Calculations on RuZn2Si (space group P63/mmc) with hybrid DFT (HSE06) (remark: doubtful) yield a density of states within about 0.2 eV of the Fermi level of 0.300 states/eV per atom.
Calculations on a nanosheet of Ta2BSe2 (space group #166) (1 ML) with HISS yield a density of states within about 0.2 eV of the Fermi level of 0.235 states/eV per atom.
With DFT (PBEsol), we obtain for a (110)-oriented surface of IrRh4 (space group #87) (4.2 Å slab) a density of states within about 0.2 eV of the Fermi level of 2.239 states/eV per atom.
Calculations on a (100)-oriented surface of Fe8Co2Si (space group #12) (13.7 Å slab) with HISS yield a density of states within about 0.2 eV of the Fermi level of 0.195 states/eV per atom, a spin polarisation near the Fermi level of 14.38 % and a largest spin moment on one atom of 3.282 μB.
Calculations on a (10-10)-oriented surface of Zr2TiAl3 (space group #194) (4.7 Å slab) with DFT (PBEsol) yield a density of states within about 0.2 eV of the Fermi level of 1.208 states/eV per atom.
With hybrid DFT (HSE06), we obtain for a (11-20)-oriented surface of ScPtNiGa (space group #187) (6.2 Å slab) a density of states within about 0.2 eV of the Fermi level of 0.537 states/eV per atom.
With r2SCAN+rVV10, we obtain for a sheet of Ta3Te2 (space group I4/mmm) (2 layers) a density of states within about 0.2 eV of the Fermi level of 0.455 states/eV per atom.
Calculations on a (10-10)-oriented surface of Mg2Sc3Pd4 (space group #164) (7.9 Å slab) with rev-vdW-DF2 yield a density of states within about 0.2 eV of the Fermi level of 0.826 states/eV per atom.
Calculations on the (11-20) surface of Mg4IrPtIn2 (space group P-6m2) (4.6 Å film) with DFT (r2SCAN) (remark: doubtful) yield a density of states within about 0.2 eV of the Fermi level of 0.418 states/eV per atom.
Calculations on a (100)-oriented surface of PtSbAs (space group #14) (12.5 Å slab) with BEEF-vdW yield a density of states within about 0.2 eV of the Fermi level of 0.321 states/eV per atom.
With r2SCAN+D3(BJ), we obtain for NbWS3Se (space group #6) a density of states within about 0.2 eV of the Fermi level of 0.389 states/eV per atom.
With DFT (r2SCAN), we obtain for the (100) surface of Mg3La2Co2 (space group C2/m) (5.0 Å film) a density of states within about 0.2 eV of the Fermi level of 0.695 states/eV per atom, a spin polarisation near the Fermi level of -8.29 % and a largest spin moment on one atom of 1.290 μB.
Calculations on a (001)-oriented surface of MgZn2 (space group #15) (12.1 Å slab) with DFT (PBEsol) yield a density of states within about 0.2 eV of the Fermi level of 0.269 states/eV per atom.
With hybrid DFT (HSE06), we obtain for a (101)-oriented surface of Ta5Rh4Pt (space group #123) (8.4 Å slab) a density of states within about 0.2 eV of the Fermi level of 0.520 states/eV per atom.
Calculations on a (110)-oriented surface of RhPdZnGa (space group #216) (17.0 Å slab) with DFT (r2SCAN) yield a density of states within about 0.2 eV of the Fermi level of 0.373 states/eV per atom.
With hybrid DFT (HSE06), we obtain for a (001) film of Ti2Rh3 (about 8 Å thick) a density of states within about 0.2 eV of the Fermi level of 0.715 states/eV per atom.
With hybrid DFT (HSE06), we obtain for a (11-20)-oriented surface of MoRu2Co (space group #187) (5.4 Å slab) a density of states within about 0.2 eV of the Fermi level of 0.395 states/eV per atom, a spin polarisation near the Fermi level of -55.04 % and a largest spin moment on one atom of 2.279 μB.
With v2-sregTM, we obtain for AlB3P2As2 (space group #156) a density of states within about 0.2 eV of the Fermi level of 0.137 states/eV per atom.
With DFT (PBEsol), we obtain for MgTb (space group #221) a density of states within about 0.2 eV of the Fermi level of 4.156 states/eV per atom, a mean Fermi velocity of 0.741 10⁵ m/s, a spin polarisation near the Fermi level of -73.63 % and a largest spin moment on one atom of 5.972 μB. Measurements on it find an ordered moment of 7.34 μB (for Tb, 4.2 K, neutron diffraction).
Calculations on Sr2Au2Al (space group #43) with r2SCAN+D4+SOC yield a density of states within about 0.2 eV of the Fermi level of 0.600 states/eV per atom.
Calculations on YNi2Zn (space group Pmma) with SG4 yield a density of states within about 0.2 eV of the Fermi level of 0.714 states/eV per atom.
With DFT (PBEsol), we obtain for a (001)-oriented surface of Co2C (space group #58) (4.3 Å slab) a density of states within about 0.2 eV of the Fermi level of 1.207 states/eV per atom, a spin polarisation near the Fermi level of -48.51 % and a largest spin moment on one atom of 1.063 μB.
With DFT (r2SCAN), we obtain for a slab model of the (110) surface of MnRhTe (roughly 11 angstroms thick, using the ordered phase's crystallographic axes, outermost manganese atoms replaced by nickel) a density of states within about 0.2 eV of the Fermi level of 0.613 states/eV per atom, a spin polarisation near the Fermi level of 20.11 % and a largest spin moment on one atom of 4.011 μB.
With DFT (r2SCAN), we obtain for a (100)-oriented surface of Pd4Ge (space group #65) (8.0 Å slab) a density of states within about 0.2 eV of the Fermi level of 0.366 states/eV per atom.